First-principles data

compound & space group & system & functional & remark & result & measured \\
\hline
CuAgCd & No. 74 & +1% biaxial strain in the (010) plane & PBEsol & - & longest distance from Cd to its first shell of neighbours 3.227 Å; strain normal to the (010) plane -1.289 % & - \\
Ga3B3N5As & No. 8 & - & HSE06@PBE & - & calculated smallest direct gap 1.524 eV & - \\
TaBiBa2O6 & No. 12 & +1% biaxial strain in the (001) plane, other dimensions held & optB88-vdW & - & calculated smallest direct gap 2.691 eV & TaBiBa2O6 (R-3): band gap = 3.2 eV (film, 40 nm, optical absorption) \\
rock-salt LaSb & - & at 1 GPa & AM05 & doubtful & density of states within about 0.2 eV of the Fermi level 0.162 states/eV per atom & - \\
Mg3SeTe2 & No. 44 & +3% uniaxial strain along [100] & PBEsol & - & lowest optical phonon at the zone centre (negative if imaginary) 51.99 cm⁻¹; mean electronic relative permittivity 5.407 & - \\
Hg2Sr2CTe & No. 174 & at 1.5 GPa & PBE+D4 & - & calculated band gap 0.0 eV & - \\
WSnNa2O6 & No. 148 & - & PBEsol & - & lattice constant a 5.489 Å; lattice constant c 13.54 Å; density 6.268 g/cm³; mean distance to the nearest neighbour 2.018 Å & - \\
ScTaO4 & P-4m2 & on the lattice of LuTaO4 & PBEsol & - & calculated smallest direct gap 2.731 eV & - \\
VPO5 & No. 12 & +3% shear strain between [010] and [100] & PBEsol & - & mean distance to the nearest neighbour 1.551 Å; shortest distance from O to its first shell of neighbours 1.540 Å; longest distance from O to its first shell of neighbours 1.567 Å & - \\
SnCdO2 & No. 11 & - & LDA & - & volume 17 Å³ per atom & - \\
ordered Ge0.75Si0.25O2 & No. 71 & -1.2% uniaxial strain along [100] & PET-OMat-S+D3(BJ) (machine-learned potential) & - & volume 9 Å³ per atom & - \\
NbLuO4 & No. 4 & - & r2SCAN & doubtful & hole mass (harmonic mean over directions) 2.288 m_e & - \\
ordered MoS0.5Te1.5 & No. 44 & +1% biaxial strain in the (010) plane & r²SCAN+rVV10 & - & hole mass (harmonic mean over directions) 1.278 m_e; energy relative to the unstrained cell 2.418 meV/atom; mean in-plane stress, positive in tension 1.701 GPa & - \\
CoBaO2 & No. 152 & - & PBE+U & - & largest spin moment on one atom 2.550 μB & - \\
In7Au4Sb & No. 160 & - & WC & doubtful: it includes the strain energy of another functional's geometry & formation energy -0.2 eV per atom & - \\
orthorhombic SiS2 & - & +1.6% biaxial strain in the (001) plane & SevenNet-0+D3(BJ) (machine-learned potential) & - & volume 24 Å³ per atom & unstrained SiS2 (Ibam): volume = 24.65 Å³/atom (diffraction) \\
MoAg3 & No. 225 & - & r2SCAN & not the ground state; doubtful: the cell isn't fully relaxed & lowest optical phonon at the zone centre (negative if imaginary) 106.8 cm⁻¹ & - \\
Ge-I & - & - & PBEsol & - & Poisson's ratio (Hill average) 0.214; Vickers hardness (empirical estimate) 7.231 GPa; longitudinal speed of sound in a polycrystal 4.989 km/s; transverse speed of sound in a polycrystal 3.009 km/s; elastic Debye temperature 349.3 K & Poisson's ratio = 0.28, Knoop hardness = 800 kgf/mm² (diamond, 298 K), longitudinal speed of sound = 5.5 km/s (single crystal), transverse speed of sound = 3.18 km/s (298 K, quasi-isotropic), Debye temperature = 374 K (compiled low-temperature limit) \\
trigonal Se & P3221 & -1% biaxial strain in the (0001) plane & LDA & doubtful: the gap is so narrow that the bands may be crossed or inverted & calculated smallest direct gap 0.131 eV & unstrained Se (P3221): smallest direct gap = 1.95 eV (at an unstated temperature) \\
VLiSeO4 & No. 62 & - & PBE+U & - & formation energy -2.0 eV per atom & - \\
ordered Sn0.75Si0.25O2 & No. 71 & - & PBEsol & - & calculated smallest direct gap 1.390 eV & - \\
B20 MnSi & No. 198 & - & PBEsol & doubtful: it includes the strain energy of another functional's geometry & formation energy -0.6 eV per atom & formation enthalpy = -14.48 kcal/mol (298 K) \\
YbNaSe2 & No. 166 & - & r2SCAN & - & electron effective mass 0.48 electron masses & - \\
ordered Hg0.5Zn0.5S & No. 156 & - & HSE06 & - & calculated band gap 1.4 eV & - \\
PdNi3Si4 & Pm & -1.2% uniaxial strain along [001] & GFN1-xTB (tight binding) & doubtful: it relaxed to a cell whose proportions differ from the given one's by over 8% & volume 14 Å³ per atom & - \\
ordered GaSe0.25S0.75 & No. 6 & - & PBEsol & - & mean distance from the Ga site to its 4 nearest neighbours 2.381 Å & - \\
ordered Ga1.5In0.5O3 & No. 8 & at 2.5 GPa & PBE & - & volume 12 Å³ per atom & - \\
Ca4SnPbO8 & P2/m & - & PET-OMAD-S (machine-learned potential) & - & volume 13 Å³ per atom & - \\
ordered Sn0.5Ge0.25Si0.25O2 & No. 82 & - & MACE-MPA-0 (machine-learned potential) & - & bulk modulus 191 GPa & - \\
Al2Ni & No. 164 & +0.5% biaxial strain in the (0001) plane & AM05 & - & density of states within about 0.2 eV of the Fermi level 0.424 states/eV per atom & - \\
WNiPb2O6 & No. 225 & -2% uniaxial strain along [001] & PBEsol & doubtful & electron effective mass 0.70 electron masses & - \\
PtZr2Se6 & - & sheet & PBE & - & calculated smallest direct gap 1.025 eV & - \\